Computed values

Formula; Symmetry; experiment; Method; Result
Ba2 Ca1 La1; P4mm; -; DFT (r2SCAN); atomic volume 53.0 Å³/atom
Ag1 Ni1 Y2; P2₁/m; -; DFT (r2SCAN); "intensity reflection coefficient at 450 nm 52 %; intensity reflection coefficient at 550 nm 57 %; intensity reflection coefficient at 633 nm 58 %; intensity reflection coefficient at 650 nm 58 %"
Ca2 S4 Si1; P2₁/m; -; DFT (r2SCAN); "avg. Bader charge (Ca) 1.56 e; avg. Bader charge (Si) 2.72 e; avg. Bader charge (S) -1.46 e"
Co1 Ni1 O4 Rh1; P4₁22; -; r2SCAN+U; "ρλ product along the least favorable axis 75.3 ×10⁻¹⁶ Ω m²; transport spin polarization -100 %"
Au6 Sc1 Y5; Immm; -; DFT (r2SCAN); "second-order elastic constant C44 29.6 GPa; second-order elastic constant C55 29.9 GPa; second-order elastic constant C66 31.1 GPa"
Ag1 Bi1 Se3; Cmcm; -; r2SCAN+rVV10; ρλ product along the least favorable axis 397 ×10⁻¹⁶ Ω m²
PaCmO₄; R3̄m; -; DFT (r2SCAN); theoretical SOC-corrected band gap 1.84 eV
Ag1 Ga3 Sr2 Zn4; P4̄m2; -; DFT (r2SCAN); theoretical E_gap 0.00 eV
As1 Cs1 Mg1; P4/nmm; -; r2SCAN + SOC; "VB spin splitting 0.00 meV; valence-band spin-splitting strength αv 0.00 eV Å; magnitude of the conduction-band spin splitting 0.00 meV; coefficient α of the linear-in-k spin splitting in the conduction band 0.00 eV Å"
Mg2CoSn2; C2/c; -; DFT (r2SCAN); net spin moment 0.00 Bohr magnetons per atom
Ge1 Hf1 Na2 Se4; P2/m; -; r2SCAN shifted to the HSE06 gap; "RI (long-wavelength limit) 2.96; ε_inf 8.75; 589 nm refractive index 3.86; long-wavelength birefringence 0.646; double refraction for 589 nm light 1.697; threshold energy for direct absorption of 1 per micrometer 1.96 eV"
Mo2 Nb5 Ta5; C2/m; -; DFT (r2SCAN); "interband imaginary permittivity ε″ at 3 eV 20; interband imaginary permittivity ε″ at 5 eV 19"
Ga1 Pd1 Y1; P6̄m2; -; DFT (r2SCAN); "gallium 4p occupation number per atom 2.4; DOS-weighted average of E − EF over occupied Ga 4p states -2.20 eV"
Zr2Pd2P3; C2/m; -; DFT (r2SCAN); bulk modulus B 146 GPa
PrCo(CN)6; P63/mmc; -; DFT (r2SCAN); "conduction-band effective mass parallel to the ab plane 1.7 mₑ; me* along c 1.5 mₑ"
HfZrNi2Pd2In2; P-4m2; -; DFT (r2SCAN); "Zr quadrupolar coupling constant CQ (absolute value) 0.262 MHz; highest nuclear quadrupole resonance frequency of zirconium 0.079 MHz; EFG Vzz (Ni) -0.05 ×10²¹ V/m²; Ni-site field-gradient asymmetry parameter 0.60; Ni quadrupolar coupling constant CQ (absolute value) 0.207 MHz; highest nuclear quadrupole resonance frequency of nickel 0.109 MHz"
Hf1 Hg1 S2; P3m1; -; r2SCAN+rVV10; me* 0.46 mₑ
Cu2 Mn1 Rb2 S4; P4₂/mcm; -; DFT (r2SCAN); atomic volume 22.5 Å³/atom
C₄H₁₀N₄O₂; P2₁/c; volume 8.16 Å³/atom (173 K, diffraction); r2SCAN+rVV10; atomic volume 7.7 Å³/atom
BaMgIn2Ge; Imm2; -; DFT (r2SCAN); "second-order elastic constant C44 22.6 GPa; second-order elastic constant C55 31.6 GPa; second-order elastic constant C66 25.2 GPa"
As2 O3; P2₁; -; r2SCAN+rVV10; me* 0.96 mₑ
Ba1 Ca2 Pt1 Sr1; P4/mmm; -; DFT (r2SCAN); "interband imaginary permittivity ε″ at 3 eV 4.7; interband imaginary permittivity ε″ at 5 eV 2.6"
LaTaVGe2; I-4m2; -; DFT (r2SCAN); "La 5d PDOS at EF (states/eV/La atom) 0.43; La 4f PDOS at EF (states/eV/La atom) 0.055; Ta 5d PDOS at EF (states/eV/Ta atom) 0.78; V 3d PDOS at EF (states/eV/V atom) 0.79; Ge 4s PDOS at EF (states/eV/Ge atom) 0.004; Ge 4p PDOS at EF (states/eV/Ge atom) 0.091"
O5 Sc2 Si1; I4₁/amd; -; DFT (r2SCAN); "K/G 1.85; vl 9.62 km s⁻¹; shear sound velocity 5.39 km s⁻¹; average sound velocity 6.00 km s⁻¹; θ_Debye 772 K; minimum lattice thermal conductivity 2.1 W/(m K)"
Cl5 Mn1 Sr1; C2/c; -; r2SCAN+U+rVV10; net spin moment 0.00 Bohr magnetons per atom
Ag2 In1 Sr8; C2/m; -; DFT (r2SCAN); N(EF) 0.69 per eV per atom
Ge1 Pt5 Y1; P4/mmm; -; DFT (r2SCAN); N(EF) 0.23 per eV per atom
Tl2SeBr2Cl4; I4/m; -; r2SCAN+rVV10; second-order elastic constant C16 -0.4 GPa
Au2 Sc2 Y1; P4/mbm; -; DFT (r2SCAN); "Bader volume averaged over Y sites 21.0 Å3; Bader volume averaged over Sc sites 12.5 Å3; Bader volume averaged over Au sites 32.4 Å3"
Ga12 Ge1 Y4; Im3̄m; -; DFT (r2SCAN); "intensity reflection coefficient at 450 nm 68 %; intensity reflection coefficient at 550 nm 71 %; intensity reflection coefficient at 633 nm 72 %; intensity reflection coefficient at 650 nm 72 %"
C₁₈H₁₄N₄O₂; P1̄; -; r2SCAN+rVV10; "second-order elastic constant C24 -0.8 GPa; second-order elastic constant C25 -0.3 GPa; second-order elastic constant C26 3.5 GPa; second-order elastic constant C34 4.7 GPa; second-order elastic constant C35 -4.4 GPa; second-order elastic constant C36 -3.5 GPa"
Au2 Mg8 Ru1; Immm; -; DFT (r2SCAN); "interband imaginary permittivity ε″ at 0.5 eV 77; interband imaginary permittivity ε″ at 0.75 eV 43; interband imaginary permittivity ε″ at 1 eV 32; interband imaginary permittivity ε″ at 1.25 eV 30; interband imaginary permittivity ε″ at 1.5 eV 26; interband imaginary permittivity ε″ at 2 eV 20"